Computed values

compound & space group & case & lab value & functional & result \\
\hline
MoVSe$_{4}$ & P$\bar{6}$m2 & (0001)-plane biaxial strain: -0.75% & - & LDA & net spin moment 0.12 μB/atom \\
HfZrTi$_{2}$O$_{8}$ & C222 & (001)-plane biaxial strain: -0.75% & - & PBEsol & mean atomic volume 12.6 Å^3/atom \\
C40 chromium disilicide & - & - & volume = 12.02 Å³/atom (diffraction) & PBE & mean atomic volume 11.9 Å^3/atom \\
In$_{4}$AlN$_{2}$Sb$_{3}$ & R3m & - & - & PET-MAD-S 1.6 (machine-learned potential) & elastic modulus C$_{44}$ 22.63 GPa \\
MnFe$_{2}$Pt$_{4}$Ni$_{5}$ & Pmm2 & (100)-plane biaxial strain: -1% & - & SevenNet-l3i5 (machine-learned potential) & mean atomic volume 12.7 Å^3/atom \\
L12 hafnium trialuminide & - & - & HfAl3 (I4/mmm): melting point = 1863 K (assessed phase diagram) & r2SCAN & D(E) averaged from about 0.2 eV below to about 0.2 eV above E$_{F}$ 0.423 states/eV per atom; melting point 1729 K \\
ScSi$_{2}$VO$_{8}$ & I$\bar{4}$m2 & - & - & PBE & enthalpy of formation -2.56 eV atom⁻¹ \\
FeCoNi$_{2}$B$_{4}$ & Pm & -2.4% [100] uniaxial strain & - & PBE & D(E) averaged from about 0.2 eV below to about 0.2 eV above E$_{F}$ 0.416 states/eV per atom; E$_{strain}$ 5.264 meV/atom; uniaxial stress (tension positive) -9.081 GPa \\